DFT results

r2SCAN predicts that the point defect Mn$_{\mathrm{Ti}}$ (14-fold site) in Ti$_6$CoGa$_2$ in P$\bar{6}$2m, hexagonal (16.7% Mn) (remark: doubtful: a missing or small moment may come from starting with too little spin, or none) has a lattice constant a of 7.070 Å, a unit-cell parameter c of 3.135 Å, a mean dopant-site bond length (CN = 2) of 2.464 Å and a relative change in volume per atom of -4.757 %.
PBEsol predicts that an isolated sheet of Ga$_8$Te$_3$Se$_5$ (remark: doubtful) has an ionization potential of 5.46 eV.
AM05 predicts that the point defect Lu$_{\mathrm{Sc}}$ in ScRh$_4$ in C2/m, monoclinic (1 in 6) (remark: doubtful: it includes the strain energy of another functional's geometry) has a substitutional energy of 0.41 eV.
rev-vdW-DF2 predicts that SrCa$_5$S$_6$ in C2/m, monoclinic (remark: doubtful) has an electron effective mass m* of 0.41 m₀.
vdW-DF predicts that the point defect Sb$_{\mathrm{Cd}}$ in NaCl-type cadmium(II) selenide (1 in 16) (remark: doubtful: it includes the strain energy of another functional's geometry) has a substitutional energy of 0.44 eV.
LDA gives Pb substituting for Ga (site 2 of 2) in γ-GaSe in R3m (1 in 14) (remark: doubtful) a calculated maximum bandgap in the neighbourhood of the Fermi energy of 0.263 eV. Experimentally, undoped GaSe (R3m) has a band gap of 2.0 eV.
LDA predicts that the point defect P$_{\mathrm{S}}$ (site 5 of 6) in Cd$_3$HgZn$_2$S$_6$ in P3m1, trigonal (1 in 18) (remark: doubtful) has a net spin magnetisation per cell of 0.308 Bohr magnetons and a largest atomic spin magnetic moment of 0.033 Bohr magnetons.
r2SCAN predicts that Ca3IrIn3Ge2 in P-62m has an average volume per atom of 22.8 Å3/atom.
r2SCAN gives the point defect Pb$_{\mathrm{Sb}}$ in half-Heusler ZrRuSb (25% Pb) a density of states within about 0.4 eV of the Fermi energy of 1.103 states/eV per atom.
r2SCAN+SOC predicts that the point defect Hf$_{\mathrm{In}}^{0}$ in Hf$_2$InN in P6$_3$/mmc, hexagonal (32-atom cell) has a density of states within about 0.4 eV of the Fermi energy of 0.402 states/eV per atom.
rVV10 gives Cr substituting for Hf in 1T-HfS2 in P-3m1 (1 in 9) (remark: doubtful: the moment doesn't fit the electron count, so bands are partly filled on this k-mesh) a net spin magnetisation per cell of 2.559 Bohr magnetons and a largest atomic spin magnetic moment of 2.606 Bohr magnetons.
r2SCAN gives the (001) surface of InTaO4 in C2/m (19.9 Å film) an electron affinity (EA) of 5.52 eV.
HSE06 gives Zr$_2$CoGa(010) surface in P2$_1$/m, monoclinic (5.6 Å film) (remark: doubtful: it includes the strain energy of another functional's geometry) a specific surface energy of 1.93 J/m².
HISS predicts that the point defect Nb$_{\mathrm{Ti}}^{0}$ in Ti$_2$NbSi$_2$ in P4/mbm, tetragonal (30-atom cell) has a density of states within about 0.4 eV of the Fermi energy of 0.313 states/eV per atom.
PBEsol predicts that the (110) surface of RhPd5 in P4/mmm (3.9 Å film) has an E$_{vac}$ − E$_F$ of 5.25 eV.
PBEsol predicts that CoAl$_6$Ge$_2$(10$\bar{1}$0) surface in P$\bar{6}$2m, hexagonal (17.2 Å film) has an E$_{vac}$ − E$_F$ of 4.08 eV.
HSE06 gives Ge4Si3 in I-4m2 a calculated maximum bandgap in the neighbourhood of the Fermi energy of 0.871 eV and a calculated energy gap between occupied and unoccupied states of 0.871 eV.
r2SCAN+rVV10 gives the point defect Mo$_{\mathrm{Fe}}$ in CaRuFeSi$_2$ in I$\bar{4}$m2, tetragonal (1 in 5) a density of states within about 0.4 eV of the Fermi energy of 0.708 states/eV per atom.
HSE06 gives the point defect P$_{\mathrm{Se}}$ (site 3 of 5) in NbW$_3$Se$_5$Te$_3$ in P3m1, trigonal (1 in 15) a density of states within about 0.4 eV of the Fermi energy of 0.294 states/eV per atom.
PBEsol gives a (110) film of IrPtGe4 (about 8 Å thick, with Pd for the outermost Ir) a density of states within about 0.2 eV of the Fermi energy of 0.403 states/eV per atom.
HSE06 gives the point defect Se$_{\mathrm{P}}$ (next to 3 Pd) in La$_2$PtPdP$_2$ in P$\bar{6}$m2, hexagonal (1 in 8) a density of states within about 0.4 eV of the Fermi energy of 0.353 states/eV per atom.
PET-OMAD-S (machine-learned potential) gives Sc$_2$Ti$_6$As$_3$P in Amm2, orthorhombic a bulk modulus of 121 GPa.
PBEsol+DMFT predicts that the (0001) surface of MgNi3 in P63/mmc (6.2 Å film) has a highest long-lived on-site d-electron moment in the paramagnetic (PM) phase of 0.331 Bohr magnetons, a maximum equal-time d-shell moment of 0.989 Bohr magnetons and a QP mass enhancement of 2.437.
r2SCAN gives Bi substituting for Te (site 2 of 4) in WMoSe2Te2 in P3m1 (1 in 12) a calculated energy gap between occupied and unoccupied states of 0.000 eV.
r2SCAN gives the point defect Sn$_{\mathrm{Sc}}^{0}$ in Sc$_6$Sn$_2$O in P$\bar{3}$m1, trigonal (27-atom cell, from the pure elements) an E$_f$ of 0.71 eV.
PBEsol gives the point defect Al$_{\mathrm{Co}}$ in Ir$_3$Co in P$\bar{6}$m2, hexagonal (1 in 9) a density of states within about 0.4 eV of the Fermi energy of 1.123 states/eV per atom, a spin polarization ratio near the Fermi energy of -0.55 %, a net spin magnetisation per cell of 13.86 Bohr magnetons and a largest atomic spin magnetic moment of 1.634 Bohr magnetons.
EAM (force field) gives Co$_2$Pd$_2$Ni$_5$ in C2/m, monoclinic a frequency of the lowest Γ-point optical mode (negative values denote imaginary frequencies) of 123.4 cm-1.
HSE06 gives PbSbO$_2$I(010) surface in P2$_1$/m, monoclinic (10.6 Å film) an electron affinity (EA) of 2.75 eV.
LDA predicts that Ga$_3$AlN$_2$P$_2$(11$\bar{2}$0) surface in R3m, rhombohedral (3.5 Å film) has an ionization potential of 5.94 eV.
r2SCAN+SOC predicts that the (110) surface of GaGe2Sb in I-42d (6.3 Å film) (remark: doubtful) has a density of states within about 0.2 eV of the Fermi energy of 0.252 states/eV per atom.
r2SCAN+D3(BJ)-ATM predicts that HfGeSe(100) surface in P4/nmm, tetragonal (11.1 Å film) has an ionization potential of 4.46 eV.
PET-OMat-S (machine-learned potential) gives Y$_2$Ir$_6$Al$_3$B in P$\bar{6}$m2, hexagonal a formation energy per atom of -0.72 eV per atom.